First-principles data

Crystal; Space group; Case; Theory; Remark; Result; observed
Cd4Zn2SeS3Te2; C2, monoclinic; -; Stillinger-Weber (force field); -; cell volume per atom 26 Å^3/atom; -
rhombohedral potassium metaniobate; R3m, rhombohedral; +0.75% uniaxial strain along [1-100]; PET-OMat-S (machine-learned potential); doubtful: the cells may differ in a second way, such as a distortion that only some of them made, so their differences needn't come from the stated change; "energy relative to the unstrained structure -0.333 meV per atom; applied uniaxial stress (σ > 0 for tension) -0.132 GPa"; -
hafnium(IV) selenide; Pnma, orthorhombic; -; r2SCAN; -; lowest ω_opt(Γ) (< 0 if imaginary) 20.14 1/cm; -
Nb5Mo; P4/mmm, tetragonal; -; PET-MAD-S 1.6 (machine-learned potential); without LO-TO splitting; ω_max(Γ) 204 1/cm; -
HfZrSiP; R3m, rhombohedral; -; LAK; -; E_form -0.9 eV/atom; -
SrSnTe2; R-3m, rhombohedral; -; PBEsol; -; cell volume per atom 34 Å^3/atom; -
LiAu2Sn; Fm-3m, cubic; -; r²SCAN+rVV10; -; E_form -0.3 eV/atom; -
NbWMo4; Cmmm, orthorhombic; -; HSE06; -; E_form -0.1 eV/atom; -
NaAlSnTeSe3; P1, triclinic; at 2 GPa; PBEsol; -; static k value 10; -
cubic indium mononitride; -; +2.4% uniaxial strain along [111]; GFN1-xTB (tight binding); -; cell volume per atom 18 Å^3/atom; unstrained InN (P63mc): volume 15.39 Å³/atom (diffraction)
SnGe2; P-3m1, trigonal; -1% biaxial strain in the (0001) plane; GFN1-xTB (tight binding); -; cell volume per atom 27 Å^3/atom; -
MgNbPt2; P4/mmm, tetragonal; -; AM05; without LO-TO splitting; ω_max(Γ) 302 1/cm; -
CsNaZrF6; P312, trigonal; -; PET-MAD-S 1.6 (machine-learned potential); -; E_form -3.7 eV/atom; -
LaLuCu2O2Se2; P4mm; +2% biaxial strain in the (100) plane, other dimensions held; PBEsol; without LO-TO splitting; ω_max(Γ) 477 1/cm; -
BiSbV2O8; P2, monoclinic; -; LAK; -; calculated E_gap 2.9 eV; -
CsSnSb; R3m, rhombohedral; -; vdW-DF2; -; conduction-band effective mass 0.83 m₀; -